At the HSE06 level, Ca2CdPSb [Cmc21] (-0.5% uniaxial strain along [100]) shows a theoretical bandgap of 1.4 eV.
According to PBEsol, AgAuZnSiS4 [I-4] (remark: doubtful) has a hole eff. mass (directional harmonic avg.) of 0.351 m_0.
In experiments on YGa (Cmcm), the formation enthalpy is -140 kJ/mol (powder, high-temperature direct synthesis calorimetry). At the HSE06 level, orthorhombic Y-Ga compound YGa [Cmcm] shows a formation energy of -0.8 eV per atom.
According to HSE06, cubic cobalt silicide (Co2Si) [Fm-3m] has a net magnetization of 0.2 Bohr magnetons per atom.